compound  space group  system  functional  remark  result  measured
(103) Bi₂Au₂Cs surface  C2/m, monoclinic  -  r²SCAN+rVV10  -  γ_surf 0.38 J m-2  -
Cu8Au  I4/mmm  (101) surface  r²SCAN  -  vacuum work function 4.46 eV  -
La₃B₆C₂N  C2/m, monoclinic  -  r²SCAN  -  shear elastic modulus 110 GPa; elastic modulus 265 GPa  -
(11̄1) Zn₂₄PbCa₇O₃₂ surface  P1, triclinic  -  r²SCAN  -  γ_surf 0.71 J m-2  -
(110) Ga₃BiTe₂ surface  I4/mmm, tetragonal  -  RPBE  -  vacuum work function 4.38 eV  -
Be₆Cd₂₃SrSe₃₀  P1, triclinic  -  HSEsol  -  calculated electronic band gap E_g with SOC included 1.80 eV; mass density 5.54 g/cm³; decomposition energy (negative if stable) 38 meV/atom  -
RbC₄O₄N₃H₂  P2₁/c, monoclinic  -  r²SCAN  -  magnetic moment per atom 0.00 μB per atom  -
(101̄7) SnIn₂MgO₆ surface  R3, rhombohedral  -  r²SCAN  -  γ_surf 1.37 J m-2  -
Ta₃Si  P4₂/n, tetragonal  interstitial beryllium (Beᵢ)  r²SCAN  -  Be–host binding energy for a single guest atom -1.57 eV; volume occupied by a single inserted Be atom 8.5 Å^3; change in total magnetization of the cell upon insertion of one Be atom 0.00 μB  -
CuAl2-type Ta2Ni  I4/mcm  -  r²SCAN+rVV10  -  average volume per atom 15.3 Å3/atom  volume 15.69 Å³/atom (diffraction)
Zr₂BaO₅  Pnma, orthorhombic  -  HSE06  -  formation energy -3.42 eV per atom  -
Cu3SiO4  I-42m  (101) surface  r²SCAN+U+rVV10  -  IP 5.72 eV  -
Co8AlO4(PO4)3F4  P1  -  r²SCAN+U  -  calculated direct gap E_g^dir 1.02 eV  -
barium zinc oxide  P3₁21, trigonal  neutral vacancy on the zinc sublattice (VZn), Zn-rich  r²SCAN+rVV10  -  E_form 5.33 eV  -
InSbS₄  I4̄, tetragonal  -  r²SCAN+rVV10  -  formation energy -0.33 eV per atom  -
ordered W₀.₅Mo₀.₅  Fd3̄m, cubic  interstitial oxygen (Oᵢ)  r²SCAN  -  O–host binding energy for a single guest atom -0.28 eV; volume occupied by a single inserted O atom 10.1 Å^3; change in total magnetization of the cell upon insertion of one O atom 0.00 μB  -
HfBe2  P6/mmm  (10-12) surface  r²SCAN+rVV10  -  vacuum work function 4.05 eV  -
AlSc₃C₃  Pmma, orthorhombic  -  r²SCAN+rVV10  -  average volume per atom 14.5 Å3/atom  -
ordered Mg₀.₂₅Cd₀.₇₅Te  P4̄3m, cubic  neutral vacancy on the cadmium sublattice (VCd)  r²SCAN+rVV10  -  net magnetic moment of the vacancy supercell relative to the pristine supercell 1.18 μB  -
GaMg₃N  Pm3̄m, cubic  -  r²SCAN  -  mass density 3.37 g/cm³; decomposition energy (negative if stable) 91 meV/atom; E_coh 3.00 eV per atom; DOS at E_F 0.27 per eV per atom  -
Mg2Co3Si  R-3m  (10-11) surface  r²SCAN  -  vacuum work function 3.37 eV  -
CuMnLaP₂  I4̄m2, tetragonal  -  r²SCAN  -  mass density 5.91 g/cm³; decomposition energy (negative if stable) -2 meV/atom; E_coh 4.53 eV per atom; DOS at E_F 0.21 per eV per atom  -
zeta-Nb₄C₃  -  -  r²SCAN  -  formation energy -0.65 eV per atom  -
(001) Sn₆Co₄Sm surface  I4̄2m, tetragonal  -  r²SCAN  on (001), with the saddle 0.22 eV below the gas  dissociative adsorption barrier of gas-phase H₂O (r2SCAN) 0.00 eV  -
Al₂Zn₃Se₆  R3, rhombohedral  -  HSE06  -  formation energy -0.93 eV per atom  -
perovskite calcium metastannate  -  -  HSE06  -  calculated direct gap E_g^dir 4.28 eV  -
In₂AsTe  P4/mmm, tetragonal  -  r²SCAN  -  average volume per atom 26.4 Å3/atom  -
CrSc₃O₆  R3̄, rhombohedral  -  HSE06  -  calculated E_g 4.79 eV  -
PdRb₂Se₂  Immm, orthorhombic  -  HSE06  -  calculated direct gap E_g^dir 2.48 eV; calculated electronic band gap E_g with SOC included 1.79 eV  -
RbYBr4  C2/c  -  HSE06  -  calculated direct gap E_g^dir 5.21 eV  -
Ca3BN3  P4/mmm  -  r²SCAN  -  formation energy -1.28 eV per atom  -
CdBa₂P₂  Cmc2₁, orthorhombic  -  DD-r²SCANH with spin-orbit coupling  -  calculated E_g 1.54 eV  -